DFT results

Crystal; Symmetry; Case; observed; Method; Remark; Result
rhombohedral LaAlO3; -; -; C11 337 GPa (Brillouin scattering and ultrasound), C12 151 GPa (Brillouin scattering and ultrasound), C13 93 GPa (Brillouin scattering and ultrasound); r2SCAN+rVV10; -; "shear modulus of a randomly oriented polycrystal 113 GPa; E_iso 287 GPa; effective isotropic Poisson ratio 0.267; C11 362 GPa; C12 141 GPa; C13 107 GPa"
V; Im-3m; -; bulk modulus 158 GPa; rev-vdW-DF2; -; bulk elastic modulus 190 GPa
M-type hexaferrite SrFe12O19; -; -; -; r2SCAN+D3; D3 may have made this false; "spin moment at the Fe site 3.82 μ_B; spin moment at the O site 0.42 μ_B"
ilmenite CoTiO3; -; -; static permittivity 19.5 (ceramic, at microwave frequency); B3LYP; -; static εr 22.3
defect chalcopyrite CdGa2S4; I-4; on the r2SCAN structure; smallest direct gap 3.25 eV (thiogallate, 300 K, forbidden transition, optical); G0W0 from HSE06; -; calculated minimum direct band gap 3.93 eV
mcconnellite (CuCrO2); -; -; formation enthalpy -670.8 kJ/mol, or -1.738 eV/atom (delafossite 3R, powder, 298 K, third-law analysis of literature emf data with measured heat capacity); r2SCAN+D3; -; formation enthalpy -1.75 eV per atom
GdN; Fm-3m; -; formation enthalpy -331 kJ/mol (rock salt); PBE+D3; -; formation enthalpy -1.71 eV per atom
ErBiW2O9; Pnma; -; volume 13.79 Å³/atom (293 K, diffraction); rev-vdW-DF2; -; volume per atom 13.7 Å3/atom